DFT results

α-SnCsI3, uniaxial strain ε = -0.8% along [001]
functional: HSE06 hybrid DFT
computed electronic band gap: 0.75 eV

Mg2Hg2S3Se [R3m]
functional: GGA-PBE
computed electronic band gap: 0.61 eV

α-Si3N4 [P31c, no. 159], (0001) plane strained biaxially by -2.4%
functional: GGA-PBEsol
computed electronic band gap: 4.98 eV
measured: unstrained Si3N4 (P31c): optical gap = 5.6 eV (powder, diffuse reflectance edge)

LuScTa2O8 [P2], +1.6% biaxial strain in the (001) plane, other dimensions held
functional: GGA-PBE
computed electronic band gap: 4.00 eV

Mg6N2PSb [P4/mmm]
functional: HSE06@PBE
computed electronic band gap: 1.89 eV

PtZrSe3Te, nanosheet, strained +2% along both in-plane axes
functional: GGA-PBEsol
computed electronic band gap: 0.00 eV

Ge2V2Te5 [P-3m1], P-3m1 order with 0% unlike pairs
functional: HSEsol
computed electronic band gap: 0.00 eV

h-BN [P63/mmc, no. 194], (0001) plane strained biaxially by +2%
functional: HSE06@PBE
computed electronic band gap: 4.61 eV
measured: unstrained BN (hexagonal, P63/mmc): band gap = 6.5 eV (approximate value)

Cd2ZnS2Se [I-4m2]
functional: PBE0@PBE
computed electronic band gap: 2.72 eV

L12 Ni3Fe [Pm-3m], +1.2% biaxial strain in the (001) plane
functional: AM05
computed electronic band gap: 0.00 eV

KNaO [F-43m, no. 216]
functional: HSE06@PBE
computed electronic band gap: 3.11 eV

Rb2PbSnIBr5 [Pmmm]
functional: GGA-PBEsol
computed electronic band gap: 0.58 eV